First-principles data

compound; space group; theory; result; measured
RuSe; No. 129; r2SCAN+rVV10; worst-axis resistivity scaling figure of merit ρ_0 × λ 144 ×10⁻¹⁶ Ω m²; -
CdIO₆Y; No. 163; r2SCAN; theoretical smallest direct gap including spin–orbit coupling (SOC) 2.43 eV; -
Tl2US4; Pbam; r2SCAN+rVV10; "density-of-states mass of conduction electrons 8.9 m_0; effective density of states in the conduction band at 300 K 6.7e+20 per cm³; energy difference between the first and second conduction bands 0.00 eV; effective mass (holes) 1.0 m_0; hole DOS mass m_dh 1.1 m_0; effective density of states at the valence band edge at 300 K 2.8e+19 per cm³"; -
BiCdI; No. 11; r2SCAN shifted to the HSE06 gap + SOC; "refractive index n (λ → ∞) 3.37; electronic dielectric constant 11.4; RI at 589 nm 3.54; long-wavelength Δn 0.828; double refraction for 589 nm light 1.381; photon energy hν at the 1 per micron onset of direct absorption 0.87 eV"; -
NbSb₂V₅; No. 115; r2SCAN; "C11 354 GPa; C12 95.2 GPa; C13 109 GPa; C33 313 GPa; C44 62.6 GPa; C66 78.3 GPa"; -
Ca₂OSc₂Sn₂; No. 139; r2SCAN; "position of the reflectivity dip 550 nm; reflectivity at the dip wavelength 37 %"; -
Au₃GaZr₂; No. 69; r2SCAN; "C11 178 GPa; C12 94.7 GPa; C13 93.3 GPa; C22 270 GPa; C23 122 GPa; C33 271 GPa"; -
zinc-blende BePo; -; r2SCAN; minimum beryllium–polonium bond distance d_min 2.54 Å; -
Au₅Cu₆Zn; No. 71; r2SCAN; "ħω_p 7.80 eV; square root of the mean-square Fermi velocity 10.9 ×10⁵ m/s; figure of merit ρ_0λ 9.06 ×10⁻¹⁶ Ω m²; smallest intraband plasma frequency 7.50 eV; ω_p,max 8.12 eV; electrical resistivity times electron mean free path (ρ·λ) for transport along the best axis 8.45 ×10⁻¹⁶ Ω m²"; -
Br₄PbSr; No. 10; r2SCAN shifted to the HSE06 gap + SOC; "refractive index n (λ → ∞) 1.99; electronic dielectric constant 3.96; RI at 589 nm 2.08; long-wavelength Δn 0.089; double refraction for 589 nm light 0.105; Abbe number 15"; -
Au₆GaSr₂; No. 225; r2SCAN; theoretical band gap including spin-orbit coupling 0.00 eV; -
Cu₄Si₃Th; No. 123; r2SCAN; "average Th Bader charge 1.77 e; average Cu Bader charge -0.17 e; average Si Bader charge -0.36 e"; -
H₆KPbRh; No. 216; r2SCAN; "hull distance 52 meV/atom; atomisation energy per atom 2.72 eV/atom; D_calc 5.22 g cm⁻³; heat of formation with spin-orbit effects included -0.119 eV/atom"; -
perovskite GdO₃Ti; -; r2SCAN+U; bulk modulus B_0 188 GPa; -
Ag₄Au₂Sr₃; No. 12; r2SCAN; mean atomic volume 26.0 Å3/atom; -
Ga₂InPd₈; No. 12; r2SCAN; "minimum palladium–gallium bond distance d_min 2.48 Å; minimum palladium–indium bond distance d_min 2.66 Å"; -
SnSi7N10; Pc; r2SCAN; "average Sn Bader charge 1.29 e; average Si Bader charge 3.20 e; average N Bader charge -2.37 e"; -
InAlVCl6; P-31c; r2SCAN+U+rVV10; "hull distance 52 meV/atom; D_calc 2.85 g cm⁻³"; -
AgBaP; No. 187; r2SCAN+rVV10; electron effective mass m* 1.40 m_0; -
Se₈Ta₅; No. 12; HSE06; theoretical bandgap 0.00 eV; -
LaPt₄Sn₂; No. 140; r2SCAN; mean atomic volume 20.3 Å3/atom; -
AsO₅S; No. 2; r2SCAN; "electric field gradient V_zz at S -2.33 ×10²¹ V/m²; sulfur electric field gradient (EFG) asymmetry parameter 0.28; absolute value of the nuclear quadrupole coupling constant of sulfur 3.92 MHz; maximum sulfur nuclear quadrupole resonance (NQR) frequency 1.98 MHz"; -
Ca₂In₃Sn₃; No. 47; r2SCAN; DOS at E_F 0.48 per eV per atom; -
PSeTi₂; No. 160; r2SCAN; "real part of the dielectric function at 633 nm -0.72; imaginary part of the dielectric function at 633 nm 13"; -
CaGeIn₂; No. 123; r2SCAN; "electric field gradient V_zz at Ca 1.19 ×10²¹ V/m²; calcium electric field gradient (EFG) asymmetry parameter 0.00; absolute value of the nuclear quadrupole coupling constant of calcium 1.17 MHz; maximum calcium nuclear quadrupole resonance (NQR) frequency 0.252 MHz; electric field gradient V_zz at In -5.03 ×10²¹ V/m²; indium electric field gradient (EFG) asymmetry parameter 0.52"; -
Li₂O₂; No. 187; r2SCAN; "pressure coefficient of the band gap dE_g/dP 5.2 meV/GPa; theoretical slope of E_g versus the natural logarithm of volume -0.42 eV; theoretical slope of the minimum direct gap vs. ln(V/V_0) -1.51 eV; inverse volume compressibility 80.5 GPa"; Li2O2 (P63/mmc): bulk modulus 94.77 GPa (powder, synchrotron XRD in a diamond anvil cell to 57 GPa)
Mg₆O₈Sn; No. 225; r2SCAN + SOC; "valence-band spin splitting 0.00 meV; spin-splitting parameter α of the valence band 0.00 eV Å; magnitude of the conduction-band spin splitting 0.00 meV; spin-splitting strength α in the conduction band 0.00 eV Å"; -
HoSb₂Se₆Tl₃; No. 12; r2SCAN+rVV10; "density-of-states mass of conduction electrons 0.25 m_0; effective density of states in the conduction band at 300 K 3.2e+18 per cm³; energy difference between the first and second conduction bands 0.80 eV; effective mass (holes) 1.0 m_0; hole DOS mass m_dh 1.2 m_0; effective density of states at the valence band edge at 300 K 3.3e+19 per cm³"; -
Au₂Ba₈Ga; No. 8; r2SCAN; DOS at E_F 0.90 per eV per atom; -
Ag₄In₃SnSr₂; No. 115; r2SCAN; "Im ε_inter at ħω = 3 eV 6.5; Im ε_inter at ħω = 5 eV 4.4"; -
TiTa2Mo6; P-31m; r2SCAN; "C_abs/V of a small sphere in water (400–700 nm) 10 μm²/μm³; C_abs/V of a small sphere in water (700–1350 nm) 3.7 μm²/μm³"; -
Mg5Rh4In; P4/mmm; r2SCAN; "Im ε_inter at ħω = 3 eV 8.9; Im ε_inter at ħω = 5 eV 5.4"; -